Benchmark for Sr2Nb2O7 (Cmc21)

### Highest zone-center phonon (calculated without LO-TO splitting)
| source | value | notes |
|---|---|---|
| measured | 864.9 cm⁻¹ | 300 K, Raman scattering |
| r²SCANh | 877 cm⁻¹ | calculated |
| DFT (PBEsol) | 844.5 cm⁻¹ | calculated |
| SevenNet-0 (machine-learned potential) | 840.2 cm⁻¹ | calculated |
| DFT (r2SCAN) | 859 cm⁻¹ | calculated |
| hybrid DFT (HSE06) | 881.7 cm⁻¹ | calculated |

### Polarization
| source | value | notes |
|---|---|---|
| measured | 9 μC/cm² | spontaneous polarisation, 298 K |
| LDA, at 0 K, by one route | 21.2 μC/cm² | calculated |
| DFT (r2SCAN) | 28.2 μC/cm² | calculated |
| r²SCAN, at 0 K, by one route | 28.2 μC/cm² | calculated |

### Volume
| source | value | notes |
|---|---|---|
| measured | 13.58 Å³/atom | diffraction |
| BLYP | 14.76 Å³/atom | calculated |
| revPBE+D3 | 13.87 Å³/atom | calculated |
| r²SCAN0 | 13.67 Å³/atom | calculated |
| r²SCANh | 13.79 Å³/atom | calculated |
| hybrid DFT (HSE06) | 13.87 Å³/atom | calculated |
| PBE0 | 13.86 Å³/atom | calculated |
| revPBE | 14.66 Å³/atom | calculated |
| RPBE | 14.81 Å³/atom | calculated |
| DFT (PBE) | 14.26 Å³/atom | calculated |
| DFT-LDA | 13.28 Å³/atom | calculated |
| HSEsol | 13.5 Å³/atom | calculated |
| DFT (r2SCAN) | 13.88 Å³/atom | calculated |
| DFT (PBEsol) | 13.73 Å³/atom | calculated |
| r²SCAN+D4 | 13.77 Å³/atom | calculated |

### Density
| source | value | notes |
|---|---|---|
| measured | 5.1 g/cm³ | X-ray density |
| hybrid DFT (HSE06) | 5.15 g/cm³ | calculated |
| DFT (r2SCAN) | 5.15 g/cm³ | calculated |
| r²SCANh | 5.18 g/cm³ | calculated |
| HSEsol | 5.29 g/cm³ | calculated |
| DFT (PBEsol) | 5.201 g/cm³ | calculated |
| DFT-LDA | 5.38 g/cm³ | calculated |

### Band gap
| source | value | notes |
|---|---|---|
| measured | 3.9 eV | layered perovskite |
| vdW-DF | 2.71 eV | calculated |
| DFT (PBEsol) | 2.64 eV | calculated |
| DFT (PBE) | 2.70 eV | calculated |
| DD-RSH-CAM with spin-orbit coupling | 5.41 eV | calculated |
| BEEF-vdW | 2.86 eV | calculated |
| BLYP | 2.75 eV | calculated |
| DD-RSH-CAM | 5.53 eV | calculated |
| PBE0 | 5.00 eV | calculated |
| GW (G0W0 from r²SCAN) | 4.38 eV | calculated |
| SCAN | 3.10 eV | calculated |
| DFT-LDA | 2.62 eV | calculated |
| PBE+D3 | 2.82 eV | calculated |
| DFT (r2SCAN) | 3.21 eV | calculated |
| RPBE | 2.92 eV | calculated |

### Static dielectric constant
| source | value | notes |
|---|---|---|
| measured | 48 | at 10 kHz |
| measured | 42 | at 100 kHz |
| DFT (PBE) | 78.7 | calculated |
| DFT-LDA | 47 | calculated |
| HSE06+D3 | 41.8 | calculated |
| revPBE+D3 | 53 | calculated |
| DFT (r2SCAN) | 48.7 | calculated |
| r²SCAN+D3 | 44.3 | calculated |
| hybrid DFT (HSE06) | 54.7 | calculated |
| HSEsol | 48.7 | calculated |
| r²SCANh | 46.5 | calculated |
| BLYP | 89 | calculated |
| DFT (PBEsol) | 54.04 | calculated |
| PBE+D3 | 52 | calculated |
| r²SCAN+rVV10 | 43.5 | calculated |
| PBE0 | 54.6 | calculated |